TiCrBeB in Pmmn, #59 by r2SCAN meta-GGA -> formation energy -0.33 eV/atom
ordered Sr₀.₅Ca₀.₅F₂ in R3̄m, #166, gap: HSE06, wavelength: 589, thickness: 500 by r2SCAN with independent particles and HSE06's gap, where absorption reaches 1 per μm (remark: by direct transitions alone, 0.21 eV above the indirect gap) -> photon energy at which absorption reaches 1 per μm 9.23 eV
NaCaAl₄ in Pmma, #51 by r2SCAN meta-GGA -> density 2.26 g/cm³, cohesive energy 3.09 eV/atom, states at Fermi level 0.45 per eV per atom
Bi₂Al₅Se₈Br₅ in P3m1, #156 by r2SCAN+rVV10 -> magnetic moment 0.00 μB/atom
SrBe₂P₂ in I4/mmm, #139 by DFT (PBE) -> volume 16.8 Å³/atom
MgAgSb (magnesium silver antimonide) in P6̄2m, #189 by r2SCAN meta-GGA -> magnetic moment 0.00 μB/atom
Cs2GaAlS4 in C2 by DFT (PBE) -> density 3.10 g/cm³, energy above competing phases 1 meV/atom, cohesive energy 3.68 eV/atom
Cs4CaCdSe4 in I222 by r2SCAN+rVV10 -> density 4.26 g/cm³, energy above competing phases 34 meV/atom, cohesive energy 3.20 eV/atom
YPdPb in P6̄2m, #189 by r2SCAN meta-GGA -> magnetic moment 0.00 μB/atom
CsSi2BO6 in Cc by r2SCAN meta-GGA -> magnetic moment 0.00 μB/atom
SiAsO3F in Pnma by r2SCAN+rVV10 -> magnetic moment 0.00 μB/atom
La6Sb4Te7 in Pmm2 by r2SCAN meta-GGA -> density 6.46 g/cm³, energy above competing phases 37 meV/atom, cohesive energy 4.49 eV/atom
Cs₂LiCl₃ in Cmcm, #63 by r2SCAN+rVV10 -> magnetic moment 0.00 μB/atom
rocksalt rubidium iodide in Fm3̄m, #225 by rev-vdW-DF2 -> volume 49.0 Å³/atom [measured: volume = 49.21 Å³/atom (diffraction)]
Zn₂Ni₃MnO₈ in R3̄m, #166 by r2SCAN meta-GGA -> largest atomic moment 2.54 μB, magnetisation 0.59 T, size of the spin polarisation at Fermi level 100 %, lead of parallel spins over the best other order 10 meV per magnetic atom
zincblende thallium phosphide by r2SCAN meta-GGA -> formation energy 0.15 eV/atom
ordered YSb₀.₅As₀.₅ in I4₁/amd, #141 by r2SCAN+rVV10 -> volume 27.0 Å³/atom
Si2BrF7 in Cm by rev-vdW-DF2 -> density 2.30 g/cm³, energy above competing phases 16 meV/atom
GdPaPt₂ in Pmmn, #59 by r2SCAN meta-GGA -> formation energy -0.99 eV/atom
V₂O₅ (divanadium pentoxide) in C2/m, #12 by r2SCAN meta-GGA -> density 3.23 g/cm³, energy above competing phases 60 meV/atom, cohesive energy 5.78 eV/atom [measured: V2O5 (Pmmn): density = 3.36 g/cm³ (293 K), cohesive energy = 5.6292 eV per atom (0 K)]
NaVO₃ (sodium vanadium trioxide) in Cmcm, #63 by r2SCAN+U -> magnetic moment 0.00 μB/atom
AsF (arsenic monofluoride) in P2₁/m, #11 by r2SCAN+rVV10 -> shear modulus 16 GPa, Young's modulus 40 GPa
AlMo(OH)₆ in R3, #146 by r2SCAN+U+rVV10 -> magnetic moment 0.00 μB/atom
Ag₃BaTa₃O₁₀ in Fmm2, #42 by DFT (PBE) -> magnetic moment 0.00 μB/atom